First-principles data

## rhombohedral Mg₃Zn₄Se₇ (space group R3)
PET-OMat-S (machine-learned potential) results
formation energy from the elements: -0.93 eV atom⁻¹

## tetragonal Ca₄BiS₂Br (space group I4/mmm)
PBEsol results
elastic stiffness coefficient c33: 92.87 GPa
elastic stiffness coefficient c44: 21.25 GPa
highest phonon frequency at q = 0 for the cell used in the calculation: 245.5 cm^-1
ν (Hill average): 0.234
aggregate compressional wave velocity VP: 4.524 km/s
polycrystalline shear wave velocity: 2.667 km/s

## orthorhombic Rb₂NaAgTiSe₄ (space group C222), 8 GPa
PBEsol+DMFT results
maximum PM-phase persistent d-shell moment: 0.062 Bohr magnetons
maximum short-time (τ = 0) d-shell moment: 1.523 Bohr magnetons

## Hf3ZrO8 (space group P-4m2), -0.75% biaxial strain in the (100) plane
r2SCAN results
remark: without LO-TO splitting
highest Γ-point phonon frequency: 676 cm^-1

## triclinic nitrogen(IV) oxide (space group P-1)
LDA results
lowest ω_opt(Γ) (< 0 if imaginary): 96.17 cm^-1

## tetragonal InGaN₂ (space group P-4m2), (100)-plane biaxial strain: +2%, cell clamped out of plane
PET-OMat-S (machine-learned potential) results
strain energy: 11.39 meV atom⁻¹
average in-plane stress (σxx + σyy)/2 (tensile > 0): 6.317 GPa

## orthorhombic K₂Li₄PSb (space group Pmm2)
mBJ results
remark: doubtful
hole effective mass mh* harmonically averaged over directions: 0.526 m₀

## Na2Li2CaP2 (space group R-3m)
RS-DDH results
calculated minimum direct energy gap: 2.207 eV

## yttrium hypocarbide electride
PET-OMat-S (machine-learned potential) results
volume: 22.9 Å^3/atom
expt.: volume 22.71 Å³/atom (diffraction)

## monoclinic Sr₃CaSe₈ (space group P2), uniaxial strain ∥ [001]: +2.4%
PBEsol results
volume: 27.2 Å^3/atom

## tetragonal ZrNi₂Si₂ (space group I4/mmm)
r2SCAN+rVV10 results
volume: 13.5 Å^3/atom
expt.: volume 13.61 Å³/atom (diffraction)

## monoclinic Sc₃Al₃P₂O₆ (space group C2/m)
PBEsol results
formation energy from the elements: -2.39 eV atom⁻¹

## trigonal ScTi (space group P-3m1), (2+2) SL
r2SCAN results
D(E) averaged from about 0.4 eV below to about 0.4 eV above EF: 1.066 states/eV per atom
electron spin polarization in an energy window around EF: -10.98 %
maximum local spin moment: 0.394 Bohr magnetons

## monoclinic HgZnSSe (space group Cm)
r2SCAN results
hole effective mass mh* harmonically averaged over directions: 0.200 m₀

## tetragonal TaCu₃Zn₂ (space group P4/mmm)
HISS results
volume: 13.5 Å^3/atom

## tetragonal europium dicarbide (space group I4/mmm)
HSE06 results
maximum local spin moment: 6.808 Bohr magnetons

## Ra2Cu4AsP3 (space group Amm2)
PET-MAD-S 1.6 (machine-learned potential) results
remark: without LO-TO splitting
highest Γ-point phonon frequency: 281 cm^-1

## trigonal Ta₂HfMoP₄ (space group P3m1)
PET-MAD-S 1.6 (machine-learned potential) results
formation energy from the elements: -0.99 eV atom⁻¹

## tetragonal Tl₂HgSiSe₄ (space group I-42m), biaxial ε∥ = -1.5%, (100) plane
PET-OMat-S (machine-learned potential) results
lowest ω_opt(Γ) (< 0 if imaginary): 12.96 cm^-1

## trigonal Ti₂Nb₄C₃ (space group P-3m1)
LDA (VWN) results
D(E) averaged from about 0.2 eV below to about 0.2 eV above EF: 0.892 states/eV per atom

## rhombohedral Bi₃AsSe₃Te₃ (space group R3m)
BEEF-vdW results
volume: 32.4 Å^3/atom

## tetragonal Hf₂Ga (space group I4/mcm)
PBEsol results
D(E) averaged from about 0.2 eV below to about 0.2 eV above EF: 0.934 states/eV per atom
isotropically averaged Drude plasma energy: 4.238 eV
intraband plasma frequency ωp (E ∥ ab): 3.643 eV
Drude plasma energy ħω_p along the c axis: 5.230 eV
direction-averaged ρλ: 11.35 10⁻¹⁶ Ω m²
resistivity–mean free path product in the basal plane: 13.90 10⁻¹⁶ Ω m²

## triclinic Cs₂Sb₂SeTe₃ (space group P1)
DSH results
calculated band gap Eg: 2.27 eV

## trigonal CaPtWO₆ (space group P312), lattice fixed to that of SrPtWO₆
HSE06 results
calculated minimum direct energy gap: 3.576 eV

## cubic PbWO₃ (space group Pm-3m)
vdW-DF3-opt1 results
lowest ω_opt(Γ) (< 0 if imaginary): 69.60 cm^-1

## Al4P3Sb (space group R3m), +2.4% uniaxial strain along [0001]
r2SCAN results
cell parameter a: 3.968 Å
length of lattice vector c: 40.21 Å
density: 2.931 g/cm³
⟨dNN⟩: 2.426 Å
shortest Sb–X distance (X in the first shell): 2.568 Å
maximum distance from Sb to its first-shell neighbors: 2.695 Å

## EuSc2O4I (space group P4/mmm)
MACE-MPA-0 (machine-learned potential) results
elastic stiffness coefficient c11: 171.2 GPa
elastic stiffness coefficient c12: 67.89 GPa
elastic stiffness coefficient c13: 14.94 GPa
elastic stiffness coefficient c33: 83.62 GPa
elastic stiffness coefficient c44: -10.89 GPa

## trigonal RbHgInF₆ (space group P312)
SOGGA results
average high-frequency dielectric constant: 2.226
n_avg (long-wavelength limit, mean over directions): 1.492
birefringence n∥ − n⊥ relative to the optic axis: -0.108

## cubic Fr₂TlInI₆ (space group Fm-3m), lattice fixed to that of Fr₂TlInBr₆
HLE16 results
average high-frequency dielectric constant: 5.217
n_avg (long-wavelength limit, mean over directions): 2.284
birefringence n∥ − n⊥ relative to the optic axis: 0.000

## orthorhombic AgInSn (space group Ima2)
PET-OMat-S (machine-learned potential) results
volume: 23.8 Å^3/atom

## orthorhombic CaLaIn₄ (space group Imm2)
PET-MAD-S 1.6 (machine-learned potential) results
formation energy from the elements: -0.64 eV atom⁻¹

## monoclinic NaAgF₂ (space group P2₁/m)
SOGGA results
volume: 13.2 Å^3/atom